{"formula": "B2 MnPd", "case": "biaxial ε_∥ = +1%, (110) plane", "experimental value": "unstrained MnPd (Pm-3m): volume = 15.63 Å³/atom (diffraction)", "xc": "r²SCAN", "remark": "not the ground state", "average volume per atom [Å³ per atom]": 15}
{"formula": "Mg2Cd3Se5", "sg": "R-3m", "case": "+3.6% shear strain between [1-100] and [11-20]", "xc": "HSE", "average nearest-neighbor distance ⟨d_NN⟩ [angstrom]": 2.758, "d_min(Se–first shell) [angstrom]": 2.726, "longest Se bond length in the first coordination shell [angstrom]": 2.863}